Simulation summary

| Compound | Space group | System | Functional | Remark | Result | observed |
|---|---|---|---|---|---|---|
| Hf2TiC3 | P-3m1, trigonal | ε_biax = -0.75% in the (0001) plane | PET-OMAD-S (machine-learned potential) | - | cell volume per atom 11 Å3/atom | - |
| Ga4SiO8 | C2/m, monoclinic | under 1.5 GPa pressure | r²SCAN | - | cell volume per atom 10 Å3/atom | - |
| Na6ZnSb2 | C2/m | - | RPBE | - | electronic density of states near the Fermi level (within about 0.2 eV) 0.241 states/eV per atom | - |
| In2B3N3As2 | R3m | at 3 GPa | rVV10 | - | cell volume per atom 13 Å3/atom | - |
| Au5Sn | R32 | -1.5% biaxial strain in the (0001) plane | r²SCAN | doubtful: the k-mesh, or the interpolation on it, may be too coarse | E(ε) − E(0) 4.442 meV atom⁻¹; half-trace of the in-plane stress tensor (compression negative) -2.754 GPa | - |
| SiO2 (silicon(IV) oxide) | P213, cubic | - | HSE06@PBE | - | theoretical band gap Eg 7.4 eV | SiO2 (P3221): optical gap = 9.65 eV (low-loss EELS onset) |
| Ga2PAs | Cmm2, orthorhombic | -1% axial strain in the [100] direction | GGA-PBEsol | - | effective mass of electrons 0.07 m_e | - |
| CuAl3 | P4/mmm, tetragonal | - | r²SCAN | without LO-TO splitting | highest phonon wavenumber at q = 0 (without LO–TO splitting) 299 1/cm | - |
| NiAsSe3 | C2/m, monoclinic | [100]–[010] shear strain: +1.5% | rev-vdW-DF2 | - | mean nearest-neighbor separation 2.440 Å; shortest bond length from Se to its first coordination sphere 2.405 Å; longest Se bond length in the first coordination shell 2.681 Å | - |
| Cs3NbO8 | I-42m, tetragonal | - | MACE-MPA-0 (machine-learned potential) | without LO-TO splitting | highest phonon wavenumber at q = 0 (without LO–TO splitting) 818 1/cm | highest zone-centre phonon = 835 cm⁻¹ (powder, room-temperature Raman) |
| TaNb3P4 | C2, monoclinic | - | GGA-PBEsol | - | enthalpy of formation -1.1 eV per atom | - |
| WMo3N4 | P63mc, hexagonal | ε_biax = -2% in the (0001) plane | r²SCAN | doubtful | E(ε) − E(0) 16.09 meV atom⁻¹ | - |
| Ba2FeNbO6 (barium ferroniobate) | Amm2, orthorhombic | ε_biax = -0.8% in the (001) plane | GGA-PBE | - | electronic density of states near the Fermi level (within about 0.2 eV) 0.253 states/eV per atom; spin polarization around the Fermi energy -47.49 %; maximum spin magnetic moment on a single atom 3.503 μB; E(ε) − E(0) 1.401 meV atom⁻¹; half-trace of the in-plane stress tensor (compression negative) -1.736 GPa | - |
| GeHfN2 | R-3m, rhombohedral | - | SevenNet-l3i5 (machine-learned potential) | - | cell volume per atom 13 Å3/atom | - |
| WMoO6 | Pmm2, orthorhombic | - | MS2 | doubtful | hole conductivity effective mass (directional harmonic mean) 1.642 m_e | - |
| Hf2TiRuN4 | Pmmm, orthorhombic | under 6 GPa pressure | PET-OMat-S (machine-learned potential) | - | cell volume per atom 11 Å3/atom | - |
| KMnP | P4/nmm, tetragonal | +3% biaxial strain in (001), no Poisson relaxation | GGA-PBE | not the ground state | net spin moment 0.5 μB/atom | - |
| CdInGaS4 | P222, orthorhombic | lattice fixed to that of CdInGaSe4 | HSE | - | theoretical band gap Eg 2.2 eV | unstrained CdInGaS4 (phase not stated): band gap = 2.58 eV (single crystal, 20 K, indirect, optical absorption edge) |
| MgCu4O5 | R-3m | - | GGA-PBE | - | enthalpy of formation -0.9 eV per atom | - |
| GeSnS2Se2 | - | sheet | GGA-PBE | - | theoretical minimum direct band gap 0.434 eV | - |
| SnO2 (tin(IV) oxide) | Pbcn, orthorhombic | lattice fixed to that of PbO2 | DFT-LDA | doubtful: it relaxed to a cell whose proportions differ from the given one's by over 8% | electronic density of states near the Fermi level (within about 0.4 eV) 0.028 states/eV per atom | - |
| RuSi2 | I4/mmm, tetragonal | - | GGA-PBEsol | - | cell volume per atom 13 Å3/atom | - |
| RuCo2PtSi8 | Pmmm, orthorhombic | - | MACE-MPA-0 (machine-learned potential) | - | G_VRH 33.28 GPa; polycrystalline Young's modulus (Hill) 93.39 GPa | - |
| Ga2AsCl | Pmn21 | +2% biaxial strain in the (001) plane | GGA-PBEsol | without LO-TO splitting | highest phonon wavenumber at q = 0 (without LO–TO splitting) 287 1/cm | - |
| Al4PAs3 | Amm2, orthorhombic | - | GGA-PBEsol | without LO-TO splitting | highest phonon wavenumber at q = 0 (without LO–TO splitting) 400 1/cm | - |
| GaAlO3 | R3c | -1% biaxial strain in the (0001) plane | HSE06@PBE | - | theoretical band gap Eg 6.2 eV | GaAlO3 (alloy, R-3c): band gap = 6.45 eV (film, XPS energy-loss onset) |
| Al4P2AsSb | Pmm2, orthorhombic | under 2 GPa pressure | GFN1-xTB (tight binding) | without LO-TO splitting | highest phonon wavenumber at q = 0 (without LO–TO splitting) 434 1/cm | - |
| Fe (elemental iron) | I4/mmm, tetragonal | ε_biax = -1.2% in the (110) plane | GGA-PBE | - | a 2.420 Å; cell length c 3.636 Å; density 8.711 g/cm3; mean nearest-neighbor separation 2.420 Å; shortest bond length from Fe to its first coordination sphere 2.420 Å; longest Fe bond length in the first coordination shell 2.511 Å | unstrained Fe (α, bcc, Im-3m): density = 7.85 g/cm³ (293 K) |
| InGa2ScN4 | P3m1, trigonal | - | PW91 | - | theoretical minimum direct band gap 1.180 eV | - |
| Na2Mn2PAs | P4mm, tetragonal | FM state | GGA-PBE | - | net spin moment 0.5 μB/atom | - |
| MoGeSi | I4mm | -1.5% uniaxial strain along [001] | MACE-MPA-0 (machine-learned potential) | - | E(ε) − E(0) 3.588 meV atom⁻¹; σ_uniaxial (tensile > 0) -5.332 GPa | - |
| Fe2Pt3Co3 | P4mm, tetragonal | - | GGA-PBE | doubtful: it includes the strain energy of another functional's geometry | enthalpy of formation -0.1 eV per atom | - |